Formula  Space group  Case  experimental value  Method  Remark  Result
Li-Pt-Ga compound LiPtGa2  Fm-3m  -  volume = 13.87 Å³/atom (diffraction)  r2SCAN  -  V/N 14 Å³ per atom
Cs2AgSb  Cmcm  no spin  -  r2SCAN  -  D_calc 4.84 g/cm3; atomisation energy per atom 2.20 eV/atom
NaTlZn2F6  P4/mmm  -  -  r2SCAN+rVV10  -  D_calc 6.00 g/cm3; formation energy ΔE_cp relative to the most competing phases 40 meV/atom; atomisation energy per atom 3.77 eV/atom
CrAsO4  Imma  -  -  r2SCAN+U  the magnetic order is undecided  total magnetic moment per atom 0.2 Bohr magnetons per atom
NaGdTe2 (sodium gadolinium telluride)  R-3m  -  -  r2SCAN  -  V/N 32 Å³ per atom
CoNiAlSi (cobalt nickel aluminum silicide)  P21  -  -  r2SCAN  -  V/N 11 Å³ per atom
Sn5K3Cl3F10  Cmcm  -  -  r2SCAN+rVV10  -  vacuum level offset ΔE_vac between the two sides of an isolated layer 0.00 eV
Nb3O2 (niobium oxide)  P4/mmm  -  -  r2SCAN  -  D_calc 7.10 g/cm3; atomisation energy per atom 6.53 eV/atom; Fermi-level density of states 0.581 per eV per atom
YGdSeS  R3m  -  -  r2SCAN  -  total magnetic moment per atom 0.0 Bohr magnetons per atom
Co3F10 (cobalt fluoride)  P-1  -  -  r2SCAN+U  -  maximum local magnetic moment 3.09 μB; magnetization 0.07 T; min(E_non-FM) − E_FM -68 meV per magnetic atom
Mn5P3 (manganese phosphide)  Imm2  -  -  r2SCAN  -  V/N 17 Å³ per atom
CsCaMoF5 (cesium calcium molybdenum fluoride)  Pmmm  -  -  r2SCAN+U  -  total magnetic moment per atom 0.0 Bohr magnetons per atom
MoReFeB2 (molybdenum rhenium iron boride)  Cmmm  -  -  r2SCAN  -  V/N 10 Å³ per atom
KCrS2 (potassium chromium sulfide)  Fd-3m  -  -  PBE  -  total magnetic moment per atom 0.8 Bohr magnetons per atom
Ag3AsCl6  P21/m  -  -  r2SCAN  -  total magnetic moment per atom 0.0 Bohr magnetons per atom
Nb-Re-Os compound NbReOs2  Cmcm  -  -  r2SCAN  -  V/N 15 Å³ per atom
MnScZrF9 (manganese scandium zirconium fluoride)  P3m1  -  -  PBEsol  -  V/N 17 Å³ per atom
Fe-Ni-Rh compound Fe2NiRh  P4/mmm  -  -  r2SCAN  -  V/N 12 Å³ per atom
Li3ZnInGe2  R3m  -  -  r2SCAN+rVV10  -  E_f -0.3 eV/atom
Ca2SnBr6 (calcium tin bromide)  P-3m1  -  -  r2SCAN+rVV10  -  E_f -1.8 eV/atom
NaB3S  P4/mbm  -  -  PBE  -  calculated minimum direct band gap 1.27 eV
NaOH  Cmcm  -  -  r2SCAN  -  incompressibility 44 GPa
LiAuS2  C2/m  -  -  HSE06+D3  -  V/N 18 Å³ per atom
LiBaTaSe4 (lithium barium tantalum selenide)  P2/m  -  -  r2SCANh  -  V/N 28 Å³ per atom
Bi2GdO4Br  P4/mmm  -  -  r2SCAN+rVV10  -  maximum local magnetic moment 6.89 μB; magnetization 0.00 T; min(E_non-FM) − E_FM -1 meV per magnetic atom
Li2Sr2BeO4 (lithium strontium beryllium oxide)  P-1  -  -  r2SCAN  -  D_calc 4.22 g/cm3; formation energy ΔE_cp relative to the most competing phases 88 meV/atom; atomisation energy per atom 5.00 eV/atom
BaCaMn2Ge2  P4/nmm  -  -  r2SCAN  -  D_calc 4.94 g/cm3; formation energy ΔE_cp relative to the most competing phases 10 meV/atom; atomisation energy per atom 3.63 eV/atom; Fermi-level density of states 0.08 per eV per atom
Tc-Co-Pd compound TcCo2Pd2  P63/mmc  -  -  r2SCAN  -  V/N 13 Å³ per atom
MgCrO2 (magnesium chromium oxide)  I4/mcm  -  -  r2SCAN+U  -  total magnetic moment per atom 0.0 Bohr magnetons per atom
CaZrF6 (calcium zirconium fluoride)  R-3  -  -  r2SCAN+rVV10  -  V/N 16 Å³ per atom
TiNa2GeO5  P4/nmm  -  -  r2SCAN  -  total magnetic moment per atom 0.0 Bohr magnetons per atom
ordered Hf0.5Zr0.5S2  Imma  -  -  r2SCAN+rVV10  -  total magnetic moment per atom 0.0 Bohr magnetons per atom